## AtF3 (No. 63)
PET-MAD-S 1.6+D3(BJ) (machine-learned potential) results
remark: doubtful: it relaxed to a cell whose proportions differ from the given one's by over 8%
cell volume per atom: 16.6 A^3/atom

## C15 TaCo2
PBEsol results
cell volume per atom: 12.2 A^3/atom
experiment: volume = 12.59 Å³/atom (diffraction)

## intermetallic WMnFeAl (No. 216), (001) biaxial strain, ε = -1%
HSE06 results
cell volume per atom: 12.0 A^3/atom

## HfNb2 (P-6m2)
r²SCAN results
cell volume per atom: 19.4 A^3/atom

## intermetallic Ti3NbCu2Al6 (No. 160)
HSE06 results
cell volume per atom: 15.1 A^3/atom

## vanadium aluminium carbide MAX phase (No. 194), under uniaxial strain of +4.5% in the [1-100] direction
r²SCAN results
cell volume per atom: 12.1 A^3/atom

## intermetallic Ba3MgAg2 (No. 123)
HISS results
cell volume per atom: 37.9 A^3/atom

## In2Al2P3Sb (Pmm2)
PET-OMat-S+D3(BJ) (machine-learned potential) results
cell volume per atom: 24.8 A^3/atom

## ruthenium dinitride (No. 58), pressure: 6 GPa
optB88-vdW results
cell volume per atom: 9.0 A^3/atom

## VWSi2C4 (No. 156)
AM05 results
cell volume per atom: 11.0 A^3/atom

## 211 MAX phase Zr2AlC
HISS results
cell volume per atom: 17.2 A^3/atom

## NbW2MoSi8 (niobium tungsten molybdenum silicide) (No. 65)
LDA results
cell volume per atom: 13.4 A^3/atom

## intermetallic HfZrInGa (No. 99)
r²SCAN results
cell volume per atom: 20.0 A^3/atom

## CaTlInBr3Cl (No. 8)
PET-OMAD-S (machine-learned potential) results
cell volume per atom: 32.7 A^3/atom

## ScTe (P4/nmm)
HSE06 results
cell volume per atom: 25.5 A^3/atom
experiment: ScTe (P63/mmc): volume = 24.71 Å³/atom (293 K, diffraction)

## HfTiPtSe6 (P3m1)
r2SCAN+D3(BJ) results
cell volume per atom: 22.9 A^3/atom

## Ba2HgO2Cl2 (C2/m)
PBEsol results
cell volume per atom: 24.0 A^3/atom

## CuNb2Sb3 (P-4m2), +0.75% uniaxial strain along [001]
HSE06 results
cell volume per atom: 19.6 A^3/atom

## magnesium selenide (No. 160)
LDA results
cell volume per atom: 25.3 A^3/atom

## Cu6InSn (P-6m2)
PBEsol results
cell volume per atom: 13.7 A^3/atom

## CaTl2O2 (calcium thallium oxide) (No. 166)
HSE06+D3(BJ) results
cell volume per atom: 18.3 A^3/atom

## Cs2RbCl3 (cesium rubidium chloride) (No. 164)
LDA results
cell volume per atom: 36.1 A^3/atom

## SrSiN2 (No. 122)
SevenNet-l3i5 (machine-learned potential) results
cell volume per atom: 13.4 A^3/atom
experiment: SrSiN2 (P21/c): volume = 13.71 Å³/atom (150 K, diffraction)

## YSbO3 (No. 160)
HSE06 results
cell volume per atom: 17.8 A^3/atom